CaCu5-type Fe5Y / r2SCAN / highest magnetic moment on any atom: 2.77 μ_B / volume magnetization μ0M: 1.58 T / abs(P(EF)): 65 % / ferromagnetic stabilization energy relative to the lowest competing magnetic order: 163 meV per magnetic atom
Ag2Y3 in No. 127, non-spin-polarized / r2SCAN / formation energy from the elements: -0.21 eV/atom
Mn2Nb in No. 194, (10-12) surface plane / r2SCAN / surface energy σ: 2.47 J/m2
6H-strontium manganese trioxide / PBEsol+DMFT at 600 K / relative DMFT spectral weight of the magnetic ions at the poorer gap edge (taken as 0 for no gap or a gap set by a wide band): 61 % / mean long-time local moment on manganese in dynamical mean-field theory: 2.90 μ_B
Ca2Ge2Li in No. 12 / r2SCAN / modulus of rigidity: 31 GPa / modulus of elasticity in tension: 76 GPa
ZnGeAsP in I212121 / HSE06 / theoretical Eg (direct): 1.76 eV
GaTi5Zn2 in No. 139 / r2SCAN / volume per atom: 15.9 Å^3/atom
Cs3CoCl5 in Pnma / r2SCAN+U+rVV10 (remark: the magnetic order is undecided) / net magnetic moment μ: 0.00 μB/atom
F8Li2Mn3 in No. 2 / spin-polarised G₀W₀@HSE06 (with r2SCAN+U's spin-orbit coupling added) / conduction band edge spin splitting (HSE06+G0W0 with SOC): 0.26 eV / Eg (HSE06+G0W0+SOC): 7.53 eV / offset of the lowest unoccupied d level above the conduction band edge from HSE06-based G₀W₀ including spin-orbit coupling: 2.53 eV
Ba3N2O12Si6 in No. 147, temperature: 300 / HSE06 / c-axis lattice thermal conductivity at room temperature from the Boltzmann transport equation with HSE06: 1.62 W m⁻¹ K⁻¹
Ti2O(PO4)2·2H2O in P-1 / r2SCAN / volume per atom: 11.1 Å^3/atom [observed: volume 10.96 Å³/atom (diffraction)]
Br3F3N3P3 in No. 36 / diffusion Monte Carlo on cohesion (with LDA's fixed nodes) / cohesive energy E_coh from diffusion quantum Monte Carlo: 3.72 eV/atom